DFT results

DFT (r2SCAN) predicts that Au2Zn3 (space group Fdd2) has a cell volume per atom of 15.4 Å^3/atom.
MACE-MPA-0 (machine-learned potential) gives cubic Ti<sub>3</sub>NbCo<sub>8</sub>Al<sub>4</sub> (space group #221) a cell volume per atom of 12.6 Å^3/atom.
DFT (PBEsol) gives rhombohedral LaY<sub>3</sub>Ni<sub>14</sub> (space group #160) a cell volume per atom of 13.7 Å^3/atom.
DFT (PBEsol) gives TiPd2Au4 (space group C2/m) a cell volume per atom of 15.9 Å^3/atom.
DFT (r2SCAN) gives orthorhombic FeNiGe<sub>4</sub> (space group #65) a cell volume per atom of 16.9 Å^3/atom.
MACE-MPA-0 (machine-learned potential) predicts that rhombohedral ZnGa<sub>4</sub>As<sub>4</sub>S (space group #160) has a cell volume per atom of 23.1 Å^3/atom.
As measured, BeO (P63mc) has a volume of 6.90 Å³/atom (diffraction). MS2 predicts that α-BeO has a cell volume per atom of 6.8 Å^3/atom.
MACE-MPA-0 (machine-learned potential) gives monoclinic Ni<sub>5</sub>Co<sub>3</sub>Cu<sub>3</sub> (space group #8) a cell volume per atom of 11.2 Å^3/atom.
DFT (r2SCAN) predicts that trigonal Cd<sub>2</sub>Hg<sub>2</sub>SSe<sub>3</sub> (space group #156) has a cell volume per atom of 28.3 Å^3/atom.
optPBE-vdW predicts that monoclinic VAu<sub>5</sub> (space group #10) has a cell volume per atom of 17.8 Å^3/atom.
HISS predicts that tetragonal Sc<sub>5</sub>As<sub>4</sub>Se (space group #87) has a cell volume per atom of 20.3 Å^3/atom.
DFT (r2SCAN) gives orthorhombic Co<sub>6</sub>ZnCd<sub>2</sub>Si<sub>3</sub> (space group #65) a cell volume per atom of 11.9 Å^3/atom.